First-principles data

With r2SCAN, we obtain for Rh3Cu4 in I4/mmm a lattice parameter a of 2.680 Å, a lattice parameter c of 24.45 Å, a ρ_calc of 10.64 g/cm^3, a mean nearest-neighbor separation of 2.543 Å and an average distance d_avg from Cu to the 12 nearest atoms of 2.593 Å.
With PBEsol, we obtain for Ag_Pd (next to 2 Fe, 2 Mn, 6 Ni and 2 Pd) in Ni4Pd2FeMn in Pmm2, No. 25 (substitution level 1/8) a lattice parameter a of 3.631 Å, a unit cell dimension b of 3.634 Å, a lattice parameter c of 7.264 Å, an average distance from the impurity site to the 12 nearest atoms of 2.625 Å and a per-atom volume change ΔV/V0 of 0.477 %.
With r2SCAN, we obtain for Co_Si (site 3 of 4) in GeSi7 in P-4m2, No. 115 (substitution level 1/28) a lattice parameter a of 3.866 Å, a lattice parameter c of 10.81 Å, an average distance from the impurity site to the 4 nearest atoms of 2.249 Å and a per-atom volume change ΔV/V0 of -1.010 %.
With r2SCAN, we obtain for Te_Ge in rutile GeO2 in P4_2/mnm, No. 136 (substitution level 1/8) a lattice parameter a of 4.505 Å, a lattice parameter c of 2.943 Å, an average distance from the impurity site to the 6 nearest atoms of 2.095 Å and a per-atom volume change ΔV/V0 of 6.963 %.
Calculations on CrO2F2 in P2_1/c, No. 14 with r2SCAN+rVV10 (remark: doubtful: a label or description may not fit the structure that was computed) yield a lattice parameter a of 7.912 Å, a unit cell dimension b of 4.228 Å and a lattice parameter c of 8.211 Å. Measurements on it find a = 5.655, b = 4.853, c = 9.116 Å (single crystal, 153 K, single-crystal X-ray diffraction, on the paper's own axes).
With HSE06, we obtain for Ca2HfO4 in Pbam a lattice parameter a of 5.709 Å, a unit cell dimension b of 9.883 Å, a lattice parameter c of 3.264 Å, a ρ_calc of 5.820 g/cm^3, a mean nearest-neighbor separation of 2.164 Å and a shortest interatomic distance of 2.062 Å.
Calculations on Hf2V2C3N in Pmmm with r2SCAN yield a lattice parameter a of 3.110 Å, a unit cell dimension b of 4.416 Å and a lattice parameter c of 6.217 Å.
With r2SCAN, we obtain for Zn_Pd in GaInPd4Nb2 in Pmmm, No. 47 (substitution level 1/16) a lattice parameter a of 2.904 Å, a unit cell dimension b of 5.822 Å, a lattice parameter c of 7.595 Å, an average distance from the impurity site to the 12 nearest atoms of 2.833 Å and a per-atom volume change ΔV/V0 of 0.121 %.
Calculations on Mg2KCsAs2 in P4mm, No. 99 with HSE06 yield a lattice parameter a of 4.588 Å, a lattice parameter c of 8.482 Å, a ρ_calc of 3.445 g/cm^3, a mean nearest-neighbor separation of 2.998 Å and an average distance d_avg from As to the 4 nearest atoms of 2.726 Å.
Calculations on Sr_Ba in AgAuMg2Ba in I4mm, No. 107 (substitution level 1/5) with r2SCAN yield a lattice parameter a of 4.475 Å, a lattice parameter c of 12.73 Å, an average distance from the impurity site to the 16 nearest atoms of 3.673 Å and a per-atom volume change ΔV/V0 of -1.343 %.
Calculations on Mo4W5Ta in P4/mmm, No. 123 with r2SCAN yield a lattice parameter a of 3.169 Å and a lattice parameter c of 15.91 Å.
With r2SCAN, we obtain for Hf_Zr in PdTiZr in P4/nmm, No. 129 (substitution level 1/8) a lattice parameter a of 3.192 Å, a lattice parameter c of 10.57 Å, an average distance from the impurity site to the 13 nearest atoms of 3.083 Å and a per-atom volume change ΔV/V0 of -0.305 %.
Calculations on cinnabar HgTe with r2SCAN yield a lattice parameter a of 4.675 Å and a lattice parameter c of 10.39 Å.
With r2SCAN, we obtain for N_O in CuRbCs4O2Se in P4/mmm, No. 123 (substitution level 1/8) a lattice parameter a of 5.905 Å, a lattice parameter c of 9.144 Å, an average distance from the dopant atom to the nearest neighboring atom of 1.734 Å and a per-atom volume change ΔV/V0 of 0.742 %.
Calculations on GaIn4As3Sb2 in R3m, No. 160 with r2SCAN yield a lattice parameter a of 4.390 Å, a lattice parameter c of 53.97 Å, a ρ_calc of 5.517 g/cm^3, a mean nearest-neighbor separation of 2.654 Å and a shortest interatomic distance of 2.624 Å.
With r2SCAN, we obtain for Cu_Pt in GaNiPt2 in P4/mmm, No. 123 (substitution level 1/16) a lattice parameter a of 3.879 Å, a lattice parameter c of 3.613 Å, an average distance from the impurity site to the 12 nearest atoms of 2.647 Å and a per-atom volume change ΔV/V0 of -0.713 %.
With r2SCAN, we obtain for AlB2As3 in P3m1, No. 156 a lattice parameter a of 3.578 Å and a lattice parameter c of 8.987 Å.
With r2SCAN, we obtain for Sn_Zr (17-fold site) in Ga3Zr5O in P6_3/mcm, No. 193 (substitution level 1/20) a lattice parameter a of 8.080 Å, a lattice parameter c of 5.733 Å, an average distance from the impurity site to the 2 nearest atoms of 2.773 Å and a per-atom volume change ΔV/V0 of 0.646 %.
Calculations on Mg substituting for Zn in SrLa3Zn2 in P4/mmm (1 in 8) with r2SCAN yield a lattice parameter a of 3.880 Å, a lattice parameter c of 13.35 Å, an average distance from the impurity site to the 13 nearest atoms of 3.530 Å and a per-atom volume change ΔV/V0 of 1.098 %.
Calculations on N substituting for Se in Zr3Zn4Se in I4/mcm (1 in 4) with r2SCAN yield a lattice parameter a of 7.336 Å, a lattice parameter c of 10.18 Å, an average distance from the impurity site to the 6 nearest atoms of 2.393 Å and a per-atom volume change ΔV/V0 of -2.531 %.
With r2SCAN, we obtain for Cu_Zr in reidite (ZrSiO4) (substitution level 1/8) a lattice parameter a of 4.725 Å, a lattice parameter c of 10.59 Å and a per-atom volume change ΔV/V0 of 0.009 %.
Calculations on Cr_Cu in H2CuSe2O6 in P2_1/c, No. 14 (substitution level 1/4) with r2SCAN (remark: not the ground state) yield a lattice parameter a of 5.708 Å, a unit cell dimension b of 7.454 Å, a lattice parameter c of 8.145 Å, an average distance from the impurity site to the 4 nearest atoms of 1.965 Å and a per-atom volume change ΔV/V0 of -1.838 %.
With r2SCAN+rVV10, we obtain for Sb_Pt in Pt2SnTiSe8 in P-1, No. 2 (substitution level 1/4) a lattice parameter a of 3.722 Å, a unit cell dimension b of 6.540 Å, a lattice parameter c of 12.02 Å, an average distance from the impurity site to the 6 nearest atoms of 2.686 Å and a per-atom volume change ΔV/V0 of 2.524 %.
Calculations on Te_S (site 1 of 2) in InPS2Se2 in P1, No. 1 (substitution level 1/12) with HSE06 yield a lattice parameter a of 5.964 Å, a unit cell dimension b of 6.003 Å, a lattice parameter c of 6.238 Å, an average distance from the dopant atom to the nearest neighboring atom of 2.433 Å and a per-atom volume change ΔV/V0 of 1.872 %.